Relaxed structures from a DFT study of Ru on Cd's site in CdTe (F-43m)

They can include metastable forms and reference structures, such as a clean host or a free molecule. Learned potentials proposed many of the starting structures, and made any amorphous part.

A periodic cell (Cd26RuTe27, charge +1, net moment 1 μB), relaxed in DD-RSH-CAM:
54
Lattice="9.7754 0 -9.7754 0 9.7754 -9.7754 9.7754 9.7754 0" pbc="T T T"
Te 18.071 18.095 -18.076
Te 11.361 11.197 -17.949
Te 14.672 14.686 -17.934
Cd 9.807 6.573 -16.305
Cd 9.791 13 -16.277
Cd 16.307 13.067 -16.301
Te 14.662 11.454 -14.657
Te 17.937 14.683 -14.665
Te 14.662 17.95 -14.656
Te 11.417 8.13 -14.624
Te 8.164 11.388 -14.634
Te 11.39 14.688 -14.644
Cd 6.513 6.53 -13.026
Cd 9.785 9.765 -12.998
Cd 6.521 13.041 -13.019
Cd 13.021 13.067 -13.009
Te 11.382 4.815 -11.38
Te 8.152 8.121 -11.392
Te 14.621 8.125 -11.419
Te 17.957 11.178 -11.365
Te 4.906 11.387 -11.377
Te 11.4 11.412 -11.4
Te 8.15 14.668 -11.395
Te 14.653 14.683 -11.372
Te 11.239 18.097 -11.247
Ru 9.77 0.082 -9.77
Cd 9.774 6.493 -9.772
Cd 16.31 6.571 -9.806
Cd 6.546 9.764 -9.759
Cd 13 9.761 -9.784
Cd 9.773 13.037 -9.772
Cd 16.295 12.987 -9.777
Cd 3.232 6.574 -9.73
Cd 3.256 12.994 -9.75
Te 8.165 4.817 -8.161
Te 11.394 8.12 -8.151
Te 14.634 11.382 -8.162
Te 4.917 8.134 -8.125
Te 8.143 11.412 -8.144
Te 11.391 14.667 -8.147
Cd 6.53 0.066 -6.523
Cd 6.527 6.452 -6.53
Cd 13.036 6.535 -6.51
Cd 9.76 9.762 -6.546
Cd 13.023 13.039 -6.52
Cd 3.316 9.736 -6.448
Te 4.883 4.851 -4.885
Te 8.126 8.127 -4.923
Te 11.379 11.383 -4.909
Cd 6.449 9.723 -3.32
Cd 9.763 12.99 -3.253
Cd 3.242 0.066 -3.239
Cd 3.239 6.449 -3.24
Cd 9.739 6.572 -3.236

A periodic cell (Cd26RuTe27, charge -1, net moment 3 μB), relaxed in DD-RSH-CAM:
54
Lattice="9.7754 0 -9.7754 0 9.7754 -9.7754 9.7754 9.7754 0" pbc="T T T"
Cd 12.992 12.996 -19.513
Cd 16.313 16.325 -19.507
Te 11.334 11.33 -17.994
Te 17.957 17.962 -17.96
Te 14.65 14.653 -17.934
Cd 13 9.83 -16.328
Cd 9.815 12.996 -16.336
Cd 16.283 13.06 -16.279
Cd 13.037 16.296 -16.289
Cd 19.51 16.328 -16.313
Cd 16.319 19.526 -16.314
Te 11.407 8.143 -14.673
Te 8.143 11.405 -14.67
Te 14.661 11.396 -14.665
Te 11.392 14.653 -14.677
Te 17.934 14.655 -14.651
Te 14.664 17.921 -14.662
Cd 6.519 6.521 -13.032
Cd 13.032 6.532 -13.03
Cd 9.782 9.785 -13.045
Cd 16.323 9.83 -13
Cd 6.528 13.046 -13.025
Cd 19.515 12.999 -12.989
Cd 13.046 13.06 -13.043
Cd 9.82 16.325 -13.012
Cd 13.012 19.525 -13.006
Te 11.408 4.876 -11.408
Te 8.151 8.146 -11.399
Te 14.67 8.143 -11.406
Te 4.883 11.405 -11.409
Te 11.409 11.408 -11.407
Te 8.147 14.675 -11.404
Te 14.675 14.655 -11.392
Te 11.367 17.961 -11.367
Te 17.983 11.336 -11.339
Cd 9.777 6.505 -9.772
Cd 6.506 9.785 -9.769
Cd 13.048 9.785 -9.775
Cd 16.334 12.999 -9.807
Cd 9.777 13.053 -9.774
Cd 13.014 16.328 -9.815
Ru 9.77 19.505 -9.78
Te 8.142 4.876 -8.14
Te 4.88 8.142 -8.143
Te 11.4 8.146 -8.148
Te 8.143 11.408 -8.141
Te 14.668 11.405 -8.139
Te 11.404 14.675 -8.146
Cd 3.25 3.27 -6.521
Cd 6.522 6.532 -6.516
Cd 9.773 9.785 -6.5
Te 4.887 4.884 -4.887
Te 8.143 8.143 -4.876
Te 11.409 11.405 -4.879

A periodic cell (Cd26RuTe27, charge -2, net moment 2 μB), relaxed in DD-RSH-CAM:
54
Lattice="9.7754 0 -9.7754 0 9.7754 -9.7754 9.7754 9.7754 0" pbc="T T T"
Cd 12.998 12.982 -19.476
Cd 16.366 16.36 -19.471
Te 18.078 18.062 -18.09
Te 11.367 11.309 -17.955
Te 14.661 14.674 -17.936
Cd 19.467 16.368 -16.372
Cd 16.38 19.46 -16.377
Cd 13.02 9.813 -16.303
Cd 9.848 12.982 -16.322
Cd 16.28 13.069 -16.276
Cd 13.049 16.302 -16.279
Te 11.401 8.116 -14.677
Te 8.137 11.389 -14.683
Te 14.658 11.408 -14.667
Te 11.395 14.674 -14.664
Te 17.938 14.675 -14.661
Te 14.666 17.95 -14.661
Cd 9.789 9.78 -13.061
Cd 13.013 6.509 -13.01
Cd 16.301 9.822 -13.023
Cd 6.524 13.021 -13.023
Cd 19.469 12.97 -12.99
Cd 13.051 13.069 -13.043
Cd 16.284 16.301 -13.041
Cd 9.856 16.359 -12.963
Cd 12.947 19.46 -12.951
Te 11.392 4.835 -11.4
Te 8.153 8.147 -11.397
Te 14.673 8.118 -11.406
Te 17.973 11.278 -11.355
Te 4.863 11.389 -11.413
Te 11.413 11.402 -11.409
Te 8.14 14.666 -11.411
Te 14.666 14.675 -11.384
Te 11.239 18.06 -11.25
Cd 16.34 12.968 -9.855
Cd 12.952 16.366 -9.857
Ru 9.794 0.172 -9.761
Cd 9.778 6.491 -9.771
Cd 6.486 9.781 -9.764
Cd 13.068 9.779 -9.78
Cd 9.776 13.057 -9.774
Te 8.151 4.835 -8.155
Te 4.871 8.117 -8.149
Te 11.4 8.146 -8.149
Te 8.139 11.402 -8.14
Te 14.685 11.394 -8.136
Te 11.409 14.668 -8.14
Cd 6.537 6.509 -6.538
Cd 9.766 9.779 -6.484
Cd 13.031 13.028 -6.52
Te 4.889 4.876 -4.885
Te 8.143 8.117 -4.877
Te 11.412 11.394 -4.868

A periodic cell (Cd26RuTe27, charge -4), relaxed in DD-RSH-CAM with forces of up to 0.15 eV/Å left:
54
Lattice="9.7754 0 -9.7754 0 9.7754 -9.7754 9.7754 9.7754 0" pbc="T T T"
Cd 12.89 12.896 -19.392
Cd 16.347 16.37 -19.423
Te 11.094 11.108 -18.228
Te 14.63 14.624 -17.963
Te 17.981 18.114 -18.019
Cd 12.903 9.962 -16.429
Cd 9.931 12.899 -16.434
Cd 19.403 16.385 -16.381
Cd 16.256 13.07 -16.256
Cd 13.017 16.232 -16.309
Cd 16.286 19.481 -16.299
Te 11.391 8.153 -14.723
Te 8.124 11.424 -14.691
Te 14.651 11.367 -14.676
Te 11.359 14.629 -14.695
Te 14.657 17.834 -14.66
Te 17.956 14.639 -14.645
Cd 9.773 9.788 -13.091
Cd 13.067 13.071 -13.076
Cd 12.99 6.558 -13.02
Cd 6.535 13.067 -13.015
Cd 16.312 16.239 -13.017
Cd 9.899 16.373 -12.974
Cd 13.019 19.483 -13.029
Cd 16.392 9.942 -12.927
Cd 19.385 12.895 -12.912
Te 11.405 4.824 -11.423
Te 8.158 8.144 -11.395
Te 14.69 8.143 -11.412
Te 4.861 11.424 -11.422
Te 11.402 11.41 -11.415
Te 14.679 14.639 -11.375
Te 8.145 14.728 -11.401
Te 11.298 18.117 -11.334
Te 18.189 11.11 -11.132
Cd 16.413 12.901 -9.941
Cd 12.949 16.387 -9.928
Cd 9.774 6.437 -9.778
Cd 6.466 9.79 -9.778
Cd 13.077 9.785 -9.78
Cd 9.773 13.092 -9.78
Ru 9.752 19.296 -9.788
Te 11.39 8.137 -8.161
Te 4.832 8.153 -8.163
Te 11.39 14.738 -8.166
Te 8.127 4.828 -8.146
Te 8.141 11.41 -8.147
Te 14.674 11.426 -8.138
Cd 6.533 6.561 -6.558
Cd 13.002 13.073 -6.553
Cd 9.772 9.784 -6.47
Te 4.88 4.913 -4.896
Te 8.136 8.148 -4.855
Te 11.416 11.427 -4.877

A periodic cell (Cd26RuTe27, charge -4), relaxed in DD-RSH-CAM:
54
Lattice="9.7754 0 -9.7754 0 9.7754 -9.7754 9.7754 9.7754 0" pbc="T T T"
Cd 12.904 12.906 -19.444
Cd 16.322 16.358 -19.447
Te 11.186 11.146 -18.136
Te 14.624 14.611 -17.966
Te 17.892 18.088 -17.928
Cd 12.95 9.89 -16.378
Cd 9.881 12.908 -16.417
Cd 19.42 16.367 -16.364
Cd 16.269 13.069 -16.274
Cd 13.007 16.23 -16.319
Te 11.39 8.15 -14.7
Te 8.123 11.435 -14.668
Te 14.655 11.387 -14.671
Te 11.359 14.614 -14.7
Te 14.658 17.824 -14.663
Te 17.964 14.624 -14.643
Cd 9.77 9.792 -13.066
Cd 13.051 13.07 -13.059
Cd 12.999 6.55 -13.021
Cd 16.356 9.882 -12.967
Cd 16.308 16.221 -13.018
Cd 9.875 16.358 -13.002
Cd 19.426 12.891 -12.93
Te 11.398 4.832 -11.422
Te 8.149 8.143 -11.403
Te 14.672 8.151 -11.41
Te 4.882 11.435 -11.423
Te 11.4 11.422 -11.412
Te 14.682 14.622 -11.361
Te 8.157 14.744 -11.39
Te 11.391 18.088 -11.432
Te 18.117 11.135 -11.207
Cd 16.398 12.892 -9.898
Cd 12.963 16.369 -9.909
Cd 9.771 6.463 -9.779
Cd 6.489 9.793 -9.779
Cd 13.052 9.79 -9.78
Cd 9.772 13.086 -9.779
Ru 9.772 19.235 -9.774
Te 8.129 4.833 -8.151
Te 4.853 8.15 -8.163
Te 11.392 8.144 -8.158
Te 11.383 14.749 -8.171
Te 8.142 11.422 -8.149
Te 14.654 11.433 -8.14
Cd 12.992 13.09 -6.56
Cd 6.53 6.552 -6.55
Cd 9.773 9.79 -6.495
Cd 16.23 9.769 -6.476
Te 4.879 4.918 -4.897
Te 8.138 8.153 -4.876
Te 11.413 11.434 -4.896
Cd 13.071 9.77 -3.314
Cd 6.54 3.323 -3.233

A periodic cell (Cd26RuTe27, charge -3, net moment 1 μB), relaxed in DD-RSH-CAM:
54
Lattice="9.7754 0 -9.7754 0 9.7754 -9.7754 9.7754 9.7754 0" pbc="T T T"
Cd 12.996 12.997 -19.494
Cd 16.356 16.345 -19.467
Te 18.07 18.054 -18.104
Te 11.39 11.344 -17.931
Te 14.656 14.667 -17.924
Cd 19.456 16.362 -16.381
Cd 16.384 19.464 -16.386
Cd 13.014 9.8 -16.309
Cd 9.83 12.998 -16.325
Cd 16.285 13.059 -16.272
Cd 13.051 16.316 -16.276
Te 11.394 8.114 -14.693
Te 8.139 11.392 -14.69
Te 14.653 11.4 -14.672
Te 11.406 14.667 -14.67
Te 17.938 14.671 -14.657
Te 14.668 17.964 -14.657
Cd 9.786 9.775 -13.063
Cd 13.015 6.522 -13.02
Cd 16.311 9.832 -13.016
Cd 6.52 13.02 -13.028
Cd 19.457 12.961 -12.972
Cd 13.055 13.059 -13.039
Cd 9.859 16.343 -12.973
Cd 16.284 16.304 -13.04
Cd 12.937 19.465 -12.944
Te 11.394 4.841 -11.413
Te 8.15 8.147 -11.399
Te 14.684 8.118 -11.409
Te 4.856 11.392 -11.411
Te 11.413 11.404 -11.41
Te 8.14 14.669 -11.411
Te 14.669 14.671 -11.383
Te 17.994 11.244 -11.334
Te 11.222 18.052 -11.259
Cd 16.356 12.959 -9.868
Cd 12.944 16.364 -9.868
Cd 9.775 6.484 -9.775
Cd 6.486 9.776 -9.765
Cd 13.07 9.777 -9.781
Cd 9.779 13.059 -9.772
Ru 9.837 0.17 -9.717
Te 8.137 4.841 -8.155
Te 4.856 8.116 -8.156
Te 11.4 8.147 -8.15
Te 8.139 11.404 -8.139
Te 14.691 11.401 -8.141
Te 11.41 14.676 -8.14
Cd 6.528 6.522 -6.536
Cd 9.767 9.777 -6.481
Cd 13.033 13.027 -6.518
Te 4.889 4.882 -4.886
Te 8.14 8.117 -4.867
Te 11.408 11.402 -4.861

A periodic cell (Cd26RuTe27), relaxed in DD-RSH-CAM:
54
Lattice="9.7754 0 -9.7754 0 9.7754 -9.7754 9.7754 9.7754 0" pbc="T T T"
Cd 13.019 12.96 -19.47
Te 18.151 18.172 -18.155
Te 14.689 14.713 -17.958
Te 11.467 11.155 -17.85
Cd 9.777 6.636 -16.371
Cd 9.852 12.965 -16.296
Cd 16.319 13.101 -16.312
Cd 13.054 16.308 -16.275
Te 8.161 11.391 -14.655
Te 14.667 11.494 -14.659
Te 17.96 14.711 -14.681
Te 14.665 17.978 -14.661
Te 11.421 8.108 -14.616
Te 11.375 14.713 -14.636
Cd 9.784 9.769 -13.018
Cd 19.477 12.95 -13.017
Cd 6.524 13.034 -13.022
Cd 13.018 13.1 -13.002
Cd 16.276 16.304 -13.046
Te 17.858 11.13 -11.475
Te 11.364 4.766 -11.368
Te 8.15 8.122 -11.398
Te 14.611 8.099 -11.425
Te 4.891 11.391 -11.386
Te 11.405 11.41 -11.405
Te 8.151 14.675 -11.405
Te 14.646 14.71 -11.358
Te 11.175 18.172 -11.172
Cd 16.317 12.944 -9.851
Ru 9.774 0.329 -9.777
Cd 9.774 6.487 -9.775
Cd 3.177 6.634 -9.767
Cd 16.376 6.634 -9.779
Cd 6.53 9.769 -9.764
Cd 13.019 9.765 -9.785
Cd 9.775 13.049 -9.775
Te 8.181 4.766 -8.184
Te 11.397 8.119 -8.153
Te 14.655 11.386 -8.164
Te 4.932 8.109 -8.127
Te 8.144 11.411 -8.146
Te 11.398 14.674 -8.149
Cd 6.59 0.01 -6.587
Cd 6.556 6.417 -6.563
Cd 9.766 9.767 -6.532
Cd 13.027 13.033 -6.526
Cd 3.381 9.706 -6.39
Te 4.886 4.854 -4.889
Te 8.128 8.099 -4.94
Te 11.389 11.387 -4.897
Cd 6.392 9.686 -3.386
Cd 3.189 0.01 -3.186
Cd 3.212 6.415 -3.218
Cd 9.779 6.636 -3.178

A periodic cell (Cd26RuTe27, net moment 4 μB), relaxed in DD-RSH-CAM:
54
Lattice="9.7754 0 -9.7754 0 9.7754 -9.7754 9.7754 9.7754 0" pbc="T T T"
Cd 13.029 13.026 -19.531
Te 11.353 11.343 -17.987
Te 17.931 17.96 -17.953
Te 14.66 14.663 -17.92
Cd 9.769 6.546 -16.294
Cd 13.015 9.799 -16.311
Cd 9.796 13.026 -16.298
Cd 16.289 13.043 -16.286
Te 11.412 8.142 -14.662
Te 8.163 11.403 -14.655
Te 14.661 11.399 -14.664
Te 11.406 14.666 -14.664
Te 17.921 14.665 -14.661
Te 14.664 17.936 -14.662
Cd 6.518 6.536 -13.03
Cd 9.786 9.772 -13.024
Cd 16.309 9.797 -13.017
Cd 6.537 13.047 -13.021
Cd 13.04 13.043 -13.036
Cd 19.535 13.026 -13.027
Te 11.404 4.864 -11.407
Te 8.154 8.136 -11.395
Te 14.658 8.138 -11.418
Te 4.902 11.407 -11.395
Te 11.406 11.409 -11.403
Te 8.155 14.681 -11.4
Te 14.666 14.663 -11.404
Te 11.399 17.962 -11.368
Te 17.966 11.347 -11.345
Cd 3.265 6.536 -9.774
Cd 9.776 6.493 -9.774
Cd 16.29 6.536 -9.769
Cd 6.521 9.772 -9.764
Cd 13.03 9.769 -9.783
Cd 9.776 13.048 -9.774
Cd 16.297 13.026 -9.789
Ru 9.771 19.507 -9.778
Te 11.396 8.134 -8.154
Te 14.649 11.403 -8.155
Te 8.145 4.864 -8.143
Te 4.893 8.139 -8.132
Te 8.145 11.409 -8.146
Te 11.396 14.678 -8.149
Cd 6.521 0.033 -6.516
Cd 6.518 6.501 -6.509
Cd 13.037 6.536 -6.515
Cd 9.765 9.769 -6.524
Cd 13.015 13.042 -6.527
Te 4.886 4.862 -4.888
Te 8.138 8.14 -4.886
Te 11.387 11.399 -4.895
Cd 3.26 0.034 -3.254
Cd 3.259 6.501 -3.262
Cd 9.788 6.548 -3.251

A periodic cell (Cd26RuTe27, charge +1, net moment 3 μB), relaxed in DD-RSH-CAM:
54
Lattice="9.7754 0 -9.7754 0 9.7754 -9.7754 9.7754 9.7754 0" pbc="T T T"
Te 11.318 11.342 -17.981
Te 18.049 17.925 -18.028
Te 14.664 14.683 -17.914
Cd 13.003 9.801 -16.293
Cd 16.277 13.033 -16.294
Te 11.421 8.134 -14.65
Te 8.183 11.381 -14.666
Te 14.655 11.401 -14.661
Te 17.887 14.684 -14.669
Te 14.661 17.982 -14.658
Te 11.432 14.686 -14.646
Cd 9.785 3.317 -13.051
Cd 6.499 6.563 -13.028
Cd 9.792 9.759 -13.011
Cd 16.311 9.803 -13.026
Cd 6.494 12.979 -13.045
Cd 13.042 13.032 -13.02
Te 11.402 4.903 -11.401
Te 14.687 8.143 -11.409
Te 8.136 8.15 -11.393
Te 4.856 11.383 -11.37
Te 11.418 11.389 -11.403
Te 8.136 14.591 -11.416
Te 14.654 14.682 -11.401
Te 17.994 11.351 -11.345
Te 11.278 17.929 -11.285
Cd 6.526 3.293 -9.765
Cd 13.017 3.291 -9.766
Cd 9.773 6.539 -9.77
Cd 6.504 9.764 -9.753
Cd 13.038 9.76 -9.784
Ru 19.54 9.78 -9.778
Cd 9.771 12.994 -9.771
Cd 3.24 6.493 -9.713
Te 14.688 11.378 -8.172
Te 8.146 4.902 -8.138
Te 4.859 8.143 -8.129
Te 11.404 8.149 -8.145
Te 8.124 11.39 -8.137
Te 11.408 14.588 -8.128
Cd 6.582 0.026 -6.56
Cd 9.768 3.314 -6.488
Cd 0.065 6.482 -6.49
Cd 6.484 6.516 -6.504
Cd 13.048 6.564 -6.509
Cd 9.751 9.761 -6.528
Cd 13.053 12.976 -6.497
Te 4.884 4.843 -4.885
Te 8.125 8.136 -4.887
Te 11.362 11.38 -4.877
Cd 3.293 6.516 -3.257
Cd 9.712 6.487 -3.268
Cd 3.194 0.03 -3.204
Cd 6.534 6.493 -0.044

A periodic cell (Cd26RuTe27, charge +1, net moment 5 μB), relaxed in DD-RSH-CAM:
54
Lattice="9.7754 0 -9.7754 0 9.7754 -9.7754 9.7754 9.7754 0" pbc="T T T"
Te 11.305 11.351 -18
Te 17.983 17.95 -17.966
Te 14.658 14.679 -17.91
Cd 13.015 9.783 -16.286
Cd 16.287 13.04 -16.298
Te 8.175 11.38 -14.659
Te 14.656 11.412 -14.66
Te 11.43 14.681 -14.655
Te 17.89 14.68 -14.661
Te 14.661 17.965 -14.658
Te 11.412 8.135 -14.649
Cd 9.797 3.311 -13.058
Cd 6.497 6.566 -13.033
Cd 9.786 9.763 -13.008
Cd 16.3 9.785 -13.032
Cd 6.494 12.98 -13.043
Cd 13.033 13.039 -13.014
Te 11.395 4.903 -11.396
Te 8.136 8.148 -11.397
Te 14.68 8.142 -11.404
Te 4.865 11.381 -11.375
Te 11.417 11.387 -11.403
Te 8.139 14.597 -11.412
Te 14.661 14.678 -11.406
Te 18.005 11.36 -11.325
Te 11.342 17.952 -11.347
Cd 13.036 3.294 -9.785
Cd 9.773 6.548 -9.77
Cd 6.51 9.766 -9.76
Cd 13.034 9.763 -9.778
Cd 9.772 12.992 -9.771
Ru 9.767 19.526 -9.776
Cd 6.507 3.296 -9.748
Cd 3.252 6.488 -9.719
Te 14.68 11.377 -8.166
Te 8.15 4.902 -8.143
Te 4.866 8.142 -8.135
Te 11.406 8.147 -8.143
Te 8.126 11.389 -8.137
Te 11.405 14.594 -8.132
Cd 6.538 0.034 -6.519
Cd 9.755 3.308 -6.481
Cd 0.056 6.482 -6.49
Cd 6.487 6.51 -6.503
Cd 13.05 6.567 -6.504
Cd 9.758 9.763 -6.53
Cd 13.053 12.976 -6.498
Te 4.884 4.844 -4.885
Te 8.133 8.136 -4.888
Te 11.369 11.379 -4.883
Cd 3.289 6.51 -3.258
Cd 9.722 6.486 -3.269
Cd 3.237 0.036 -3.245
Cd 6.522 6.488 -0.04

A periodic cell (Cd26RuTe27, charge +1, net moment 5 μB), relaxed in HSE06:
54
Lattice="9.7754 0 -9.7754 0 9.7754 -9.7754 9.7754 9.7754 0" pbc="T T T"
Te 11.294 11.319 -18.017
Te 18.003 17.959 -17.99
Te 14.658 14.667 -17.917
Cd 13.017 9.782 -16.287
Cd 16.288 13.037 -16.294
Te 11.411 8.136 -14.658
Te 8.172 11.388 -14.656
Te 14.657 11.405 -14.66
Te 11.416 14.669 -14.656
Te 17.903 14.668 -14.661
Te 14.661 17.953 -14.658
Cd 9.793 3.295 -13.042
Cd 6.508 6.55 -13.026
Cd 9.79 9.764 -13.013
Cd 16.3 9.785 -13.03
Cd 6.506 13.004 -13.033
Cd 13.033 13.036 -13.018
Te 11.399 4.899 -11.4
Te 8.139 8.149 -11.395
Te 14.681 8.141 -11.406
Te 4.872 11.389 -11.379
Te 11.414 11.39 -11.402
Te 8.149 14.623 -11.401
Te 14.66 14.667 -11.399
Te 18.017 11.329 -11.308
Te 11.322 17.961 -11.324
Cd 13.028 3.284 -9.785
Cd 9.773 6.541 -9.769
Cd 6.51 9.767 -9.756
Cd 13.034 9.764 -9.782
Cd 9.772 13.001 -9.77
Ru 9.767 19.521 -9.776
Cd 6.517 3.286 -9.75
Cd 3.248 6.499 -9.728
Te 14.672 11.385 -8.163
Te 8.147 4.899 -8.14
Te 4.864 8.141 -8.134
Te 11.403 8.148 -8.145
Te 8.129 11.392 -8.138
Te 11.395 14.62 -8.142
Cd 6.543 0.03 -6.526
Cd 9.757 3.293 -6.497
Cd 0.043 6.496 -6.5
Cd 6.492 6.516 -6.501
Cd 13.039 6.551 -6.511
Cd 9.755 9.765 -6.525
Cd 13.041 13.001 -6.507
Te 4.884 4.852 -4.884
Te 8.133 8.137 -4.881
Te 11.373 11.387 -4.886
Cd 3.284 6.515 -3.26
Cd 9.734 6.5 -3.259
Cd 3.23 0.032 -3.238
Cd 6.526 6.5 -0.031

A periodic cell (Cd26RuTe27, charge +1, net moment 1 μB), relaxed in HSE06:
54
Lattice="9.7754 0 -9.7754 0 9.7754 -9.7754 9.7754 9.7754 0" pbc="T T T"
Te 18.08 18.063 -18.088
Te 11.335 11.236 -17.968
Te 14.668 14.675 -17.924
Cd 16.294 13.045 -16.295
Te 8.163 11.388 -14.65
Te 14.664 11.426 -14.653
Te 17.92 14.671 -14.663
Te 14.662 17.946 -14.657
Te 11.406 8.132 -14.641
Te 11.407 14.676 -14.648
Cd 6.512 6.536 -13.025
Cd 9.783 9.769 -13.009
Cd 6.504 13.018 -13.033
Cd 13.029 13.044 -13.015
Te 11.385 4.872 -11.385
Te 8.138 8.141 -11.399
Te 14.65 8.133 -11.406
Te 4.878 11.387 -11.383
Te 11.41 11.394 -11.401
Te 8.146 14.626 -11.4
Te 14.658 14.67 -11.386
Te 17.997 11.201 -11.331
Te 11.22 18.06 -11.253
Ru 9.777 0.063 -9.77
Cd 6.537 3.243 -9.756
Cd 13.016 3.251 -9.772
Cd 9.773 6.539 -9.769
Cd 6.519 9.77 -9.762
Cd 13.026 9.769 -9.777
Cd 9.772 13.004 -9.77
Cd 3.227 6.538 -9.734
Te 8.159 4.872 -8.154
Te 14.661 11.387 -8.156
Te 4.886 8.137 -8.139
Te 11.404 8.142 -8.142
Te 8.133 11.395 -8.14
Te 11.394 14.63 -8.145
Cd 6.549 0.038 -6.534
Cd 3.266 3.247 -6.507
Cd 9.768 3.259 -6.509
Cd 0.037 6.534 -6.525
Cd 6.501 6.498 -6.514
Cd 13.036 6.539 -6.512
Cd 3.281 9.758 -6.476
Cd 9.762 9.77 -6.529
Te 4.884 4.861 -4.884
Te 8.133 8.129 -4.907
Te 11.383 11.389 -4.894
Cd 3.265 6.497 -3.254
Cd 6.49 9.75 -3.286
Cd 3.224 0.038 -3.23
Cd 0.011 3.251 -3.245
Cd 9.731 6.527 -3.246
Cd 6.538 6.531 -0.033

A periodic cell (Cd26RuTe27, net moment 4 μB), relaxed in HSE06:
54
Lattice="9.7754 0 -9.7754 0 9.7754 -9.7754 9.7754 9.7754 0" pbc="T T T"
Te 11.331 11.333 -18.002
Te 17.97 17.962 -17.984
Te 14.656 14.67 -17.925
Cd 6.551 9.778 -16.317
Cd 13.012 9.815 -16.309
Cd 16.29 13.054 -16.291
Te 11.412 8.145 -14.672
Te 8.162 11.393 -14.672
Te 14.661 11.411 -14.664
Te 11.404 14.671 -14.667
Te 17.921 14.672 -14.659
Te 14.663 17.951 -14.662
Cd 9.767 3.265 -13.018
Cd 6.509 6.547 -13.037
Cd 9.785 9.775 -13.033
Cd 16.313 9.815 -13.016
Cd 6.512 13.008 -13.038
Cd 13.038 13.054 -13.031
Te 11.407 4.892 -11.408
Te 8.146 8.148 -11.401
Te 14.677 8.144 -11.412
Te 4.874 11.394 -11.391
Te 11.412 11.399 -11.409
Te 8.142 14.635 -11.411
Te 14.668 14.671 -11.4
Te 17.988 11.341 -11.332
Te 11.358 17.965 -11.34
Cd 6.538 3.261 -9.788
Cd 13.012 3.259 -9.757
Cd 3.243 6.526 -9.764
Cd 9.776 6.523 -9.773
Cd 6.512 9.776 -9.765
Cd 13.041 9.774 -9.782
Cd 9.777 13.027 -9.773
Cd 6.534 16.299 -9.78
Ru 9.769 19.519 -9.78
Te 14.677 11.391 -8.159
Te 8.143 4.892 -8.142
Te 4.874 8.146 -8.138
Te 11.404 8.147 -8.148
Te 8.139 11.399 -8.14
Te 11.409 14.634 -8.138
Cd 9.789 3.261 -6.532
Cd 0.012 6.528 -6.53
Cd 6.508 6.525 -6.506
Cd 13.045 6.547 -6.509
Cd 9.768 9.775 -6.514
Cd 13.043 13.005 -6.509
Te 4.887 4.863 -4.888
Te 8.139 8.145 -4.877
Te 11.389 11.392 -4.877
Cd 3.271 6.525 -3.265
Cd 3.229 0.004 -3.228
Cd 9.769 6.529 -3.241

A periodic cell (Cd26RuTe27, net moment 2 μB), relaxed in DD-RSH-CAM:
54
Lattice="9.7754 0 -9.7754 0 9.7754 -9.7754 9.7754 9.7754 0" pbc="T T T"
Cd 13.009 13.043 -19.514
Te 18.083 17.934 -18.065
Te 11.321 11.347 -17.991
Te 14.67 14.692 -17.922
Cd 6.608 9.767 -16.372
Cd 13.004 9.83 -16.315
Cd 9.807 13.051 -16.305
Cd 16.286 13.056 -16.288
Te 11.423 8.144 -14.669
Te 8.17 11.39 -14.682
Te 14.661 11.413 -14.664
Te 11.411 14.692 -14.654
Te 17.914 14.693 -14.672
Te 14.663 17.996 -14.662
Cd 9.75 3.28 -13.022
Cd 6.5 6.559 -13.045
Cd 9.788 9.771 -13.034
Cd 16.319 9.828 -13.013
Cd 6.497 12.987 -13.047
Cd 13.041 13.056 -13.034
Cd 12.947 19.545 -12.948
Te 11.409 4.887 -11.407
Te 8.147 8.148 -11.401
Te 14.681 8.145 -11.42
Te 4.86 11.388 -11.378
Te 11.416 11.399 -11.412
Te 8.131 14.605 -11.42
Te 14.653 14.693 -11.402
Te 17.999 11.354 -11.345
Te 11.243 17.938 -11.257
Cd 6.54 3.269 -9.806
Cd 9.776 6.517 -9.774
Cd 6.513 9.772 -9.761
Cd 13.04 9.768 -9.786
Cd 9.777 13.019 -9.774
Cd 3.232 6.525 -9.74
Te 14.692 11.383 -8.171
Te 8.142 4.886 -8.142
Te 4.872 8.147 -8.129
Te 11.403 8.146 -8.148
Te 8.135 11.401 -8.136
Te 11.422 14.603 -8.129
Cd 0.04 6.515 -6.529
Cd 6.507 6.519 -6.51
Cd 13.053 6.559 -6.5
Cd 9.765 9.771 -6.513
Cd 13.059 12.983 -6.5
Te 4.887 4.86 -4.888
Te 8.128 8.144 -4.88
Te 11.382 11.389 -4.868
Cd 3.272 6.519 -3.261
Cd 9.742 6.517 -3.241
Cd 6.546 6.522 -0.027
Ru 9.766 9.766 -0.005
